Simulation summary

Within r²SCAN, cubic Y3Th [Pm-3m] is found to have a theoretical band gap of 0.00 eV.
rhombohedral Ga2PAs (11-20) [R3m] (9.7 Å thick film) was studied in HSE06+D3(BJ)-ATM, where its theoretical band gap equals 1.41 eV. When bulk Ga2PAs (alloy, F-43m) is measured, the band gap is 2.0 eV (300 K).
Within PBE, rhombohedral PbSnSe2 (11-20) [R-3m] (6.5 Å thick film) is found to have a theoretical band gap of 0.00 eV.
Within PBEsol+D3, the (11-20) surface of MgZn4S4Se [R3m] (7.8 Å film) is found to have a theoretical band gap of 2.80 eV.
Within r²SCAN, Mg2Cd2HgTe3Se2 [C2] is found to have a theoretical band gap of 1.38 eV.
Within PBEsol, tetragonal KTlCl2 [P4/mmm] is found to have a theoretical band gap of 2.75 eV.
The (11-20) surface of PtNi2Cu2Al5 [P3m1] (7.9 Å film) was studied in PBE, where its theoretical band gap equals 0.00 eV.
rhombohedral Hg4ZnTe5 (11-20) [R3m] (9.1 Å thick film) was studied in HSE06, where its theoretical band gap equals 1.45 eV.
hexagonal LiY3S3TeSe [P-6] was studied in HSE06, where its theoretical band gap equals 2.43 eV.
Within r²SCAN, tetragonal MoSiC2 [P-4m2] is found to have a theoretical band gap of 0.00 eV.
Within HSE06@PBE, rock-salt AgCl [Fm-3m] is found to have a theoretical band gap of 2.36 eV. Measurements on it find a band gap of 3.2 eV (rock-salt, 300 K, indirect).
Within PBE, monoclinic GeSiO4 (010) [Pc] (7.1 Å thick film) is found to have a theoretical band gap of 3.01 eV.